{"formula": "GaIn5AsPSb4", "sg": "Cm", "xc": "BEEF-vdW", "average volume per atom [Å³/atom]": 33.1}
{"formula": "CuIrRuTa", "sg": "Pmmm", "xc": "PET-OMat-S (machine-learned potential)", "remark": "without LO-TO splitting", "maximum zone-center phonon frequency (no LO-TO splitting) [cm^-1]": 211}
{"formula": "Ni2AuSi", "sg": "I4/mcm", "xc": "PBEsol+DMFT", "largest long-lived d-shell local moment in the paramagnetic state [μ_B]": 0.058, "instantaneous d-shell moment (maximum over sites) [μ_B]": 0.972, "QP mass enhancement": 1.288}
{"formula": "AlY2Si2", "sg": "Immm", "xc": "SCAN+rVV10", "average DOS within approximately ±0.2 eV of the Fermi level [states/eV per atom]": 0.453}
{"formula": "In3ZnSbTe4", "sg": "P1", "case": "in the unit cell of ZnIn3AsTe4", "xc": "DFT-HSE06", "calculated band gap [eV]": 1.58}
{"formula": "Cs2SeI4", "sg": "I4/mmm", "case": "+1.5% biaxial strain parallel to (001)", "xc": "r2SCAN+D4", "min. optical phonon freq. at Γ (imag. as negative) [cm^-1]": 14.92, "⟨ε∞⟩": 3.590, "static refractive index n(0) averaged over directions": 1.895}
{"formula": "NbHfWO6", "sg": "P312", "case": "in the unit cell of WHfTiO6", "xc": "DFT-PBEsol", "average DOS within approximately ±0.2 eV of the Fermi level [states/eV per atom]": 0.765}
{"formula": "3R-copper aluminum oxide", "xc": "RPA@r2SCAN", "E_form [eV atom⁻¹]": -2.38}
{"formula": "ZnPt2Ba2", "sg": "Immm", "xc": "PET-OMat-S (machine-learned potential)", "polycrystalline shear modulus in the Voigt-Reuss-Hill approximation [GPa]": 20.26, "Hill Young's modulus EH [GPa]": 53.66, "Poisson's ratio (Hill)": 0.324, "polycrystalline P-wave velocity [km/s]": 2.934, "aggregate shear-wave velocity VS [km/s]": 1.497, "Debye temperature from elastic wave velocities [K]": 166.8}
{"formula": "Zn2GaSbSO5", "sg": "P1", "xc": "DFT-PBEsol", "remark": "without LO-TO splitting", "maximum zone-center phonon frequency (no LO-TO splitting) [cm^-1]": 637}
{"formula": "CaSe (calcium selenide)", "sg": "R3m", "experimental value": "CaSe (NaCl structure, Fm-3m): band gap 3.85 eV (2 K, indirect, X-Gamma)", "xc": "DFT-PBEsol", "calculated band gap [eV]": 2.03}
{"formula": "scheelite-type ScVO4", "sg": "I41/a", "case": "-0.75% biaxial strain in the (001) plane", "experimental value": "unstrained ScVO4 (I41/a): highest zone-centre phonon 826.1 cm⁻¹ (powder, Raman)", "xc": "DFT-PBEsol", "remark": "without LO-TO splitting", "maximum zone-center phonon frequency (no LO-TO splitting) [cm^-1]": 830}